Calculated properties

La2ScInO6 (space group P2_1/c, No. 14) (biaxial ε_∥ = +1.2%, (001) plane) was studied in HSEsol, where its theoretical minimum direct band gap equals 5.969 eV. InAl2As2Sb (space group Imm2, No. 44) (under uniaxial strain of +0.8% in the [010] direction) was studied in hybrid DFT (HSE06), where its theoretical minimum direct band gap equals 1.373 eV. As measured, unstrained GeBi4Te7 (P-3m1) has a band gap of 0.21 eV (powder, temperature dependence of resistivity in the intrinsic region). Within HSE06@PBE, GeBi4Te7 (space group P-3m1, No. 164) (under uniaxial strain of -1.5% in the [1-100] direction) is found to have a theoretical minimum direct band gap of 0.698 eV. When AgGaS2 (I-42d) is measured, the band gap is 2.7 eV (chalcopyrite, 298 K). tetragonal AgGaS2 was studied in HSE06@PBE, where its theoretical minimum direct band gap equals 2.019 eV. Within DFT (r2SCAN), MgZn5O6 (space group P31m, No. 157) (biaxial ε_∥ = +2%, (10-10) plane) is found to have a theoretical minimum direct band gap of 1.485 eV. Within hybrid DFT (HSE06), half-Heusler YNiBi (space group F-43m, No. 216) is found to have a theoretical minimum direct band gap of 1.446 eV. In the lab, SrHfO3 (Pnma) shows a band gap of 6.1 eV (film, spectroscopic ellipsometry). cubic SrHfO3 (space group Pm-3m) (+0.8% uniaxial strain along [110]) was studied in DFT-PBEsol, where its theoretical minimum direct band gap equals 4.017 eV. Hf3ZrO8 (space group Amm2, No. 38) (biaxial ε_∥ = +0.8%, (100) plane) was studied in PBE0@PBE, where its theoretical minimum direct band gap equals 7.205 eV. Within optB88-vdW, Cd2ZnS3 (space group I-4m2) (+1.5% biaxial strain in the (001) plane) is found to have a theoretical minimum direct band gap of 1.137 eV. Within DFT (LDA), Ge4SSe3 (space group Pm, No. 6) (under uniaxial strain of -0.75% in the [010] direction) is found to have a theoretical minimum direct band gap of 0.885 eV. Mg4Ga2O7 (space group P6_3/mmc, No. 194) (under 16 GPa) was studied in DFT-PBEsol, where its theoretical minimum direct band gap equals 3.248 eV. NaScO2 (space group I4_1/amd, No. 141) (under 3 GPa) was studied in DFT-PBEsol, where its theoretical minimum direct band gap equals 3.467 eV. A sheet of Ge2PtS3Se3 was studied in HSE06@PBE, where its theoretical minimum direct band gap equals 1.289 eV. Ge5SiN8 (space group F-43m) was studied in PBE+D3(BJ), where its theoretical minimum direct band gap equals 2.024 eV. Within DFT-PBEsol, MgCdTe2 (space group R3m, No. 160) (ε_biax = +1.5% in the (0001) plane, all other strains zero) is found to have a theoretical minimum direct band gap of 1.166 eV. Within WC, BaPbTi2O6 (space group Pm, No. 6) (biaxial ε_∥ = -1.5%, (001) plane) is found to have a theoretical minimum direct band gap of 1.893 eV. When GaTe0.5Se0.5 (alloy, monoclinic, C2/m) is measured, the band gap is 1.8 eV (nanostructure, photoluminescence). Ga2TeSe (space group P-6m2, No. 187) (under 1 GPa) was studied in HSE06@PBE, where its theoretical minimum direct band gap equals 0.696 eV. When unstrained SiC (3C, F-43m) is measured, the smallest direct gap is 5.8 eV (X5v-X1c critical point transition, assigned with band calculation, reflectivity). Within DFT-PBEsol, 27R-SiC (under uniaxial strain of +1% in the [1-100] direction) is found to have a theoretical minimum direct band gap of 3.041 eV. In the lab, CsSnCl1.5Br1.5 (alloy, Pm-3m) shows a band gap of 2.26 eV (diffuse reflectance). Within hybrid DFT (HSE06), Cs2Sn2Cl3Br3 (space group Cm) is found to have a theoretical minimum direct band gap of 0.377 eV. In the lab, MgGeN2 (Pna21) shows a band gap of 4.28 eV (film, optical transmittance). MgGeN2 (space group P2_1/c, No. 14) (biaxial ε_∥ = -1%, (010) plane) was studied in hybrid DFT (HSE06), where its theoretical minimum direct band gap equals 3.783 eV. In2BSbAs2 (space group Imm2) (-2.25% biaxial strain in the (001) plane) was studied in HSE06@PBE, where its theoretical minimum direct band gap equals 0.809 eV. Within DFT-PBEsol, KLiSe2 (space group P6_3/mmc, No. 194) (at the lattice parameters of KLiS2) is found to have a theoretical minimum direct band gap of 1.163 eV. Within PW91, TlVCGe (space group R3m, No. 160) is found to have a theoretical minimum direct band gap of 0.734 eV. Within PBE0@PBE, In2GaP3 (space group Cm) (-1.5% biaxial strain in the (001) plane, other dimensions held) is found to have a theoretical minimum direct band gap of 2.449 eV. Within DFT-PBE, Pb2TeS (space group P4/mmm, No. 123) (remark: doubtful: the gap is so narrow that the bands may be crossed or inverted) is found to have a theoretical minimum direct band gap of 0.128 eV. Sn3GeSi2N8 (space group Pm, No. 6) (biaxial ε_∥ = -1.6%, (010) plane) was studied in DFT-PBE, where its theoretical minimum direct band gap equals 1.384 eV. Ga8PAs6Sb (space group Pmm2, No. 25) was studied in r2SCAN+rVV10, where its theoretical minimum direct band gap equals 0.779 eV. Within hybrid DFT (HSE06), SiC3O8 (space group C2, No. 5) is found to have a theoretical minimum direct band gap of 9.047 eV. When unstrained GaAs (F-43m) is measured, the band gap is 1.43 eV (bulk). Within DFT (LDA), wurtzite GaAs (space group P6_3mc, No. 186) (under uniaxial strain of +3.6% in the [11-20] direction) is found to have a theoretical minimum direct band gap of 0.193 eV. AgCu2Al3O6 (space group C2/m, No. 12) was studied in HSEsol, where its theoretical minimum direct band gap equals 3.702 eV. As measured, Si (Cmcm) has a smallest direct gap of 1.39 eV (powder, optical absorption edge). Within revPBE, open-framework Si (Si24) (space group Cmcm, No. 63) is found to have a theoretical minimum direct band gap of 0.634 eV. ZnC2Se2 (space group Pc, No. 7) (biaxial ε_∥ = -2.4%, (010) plane) was studied in HSE06+D3(BJ) (remark: doubtful: the gap is so narrow that the bands may be crossed or inverted), where its theoretical minimum direct band gap equals 0.065 eV.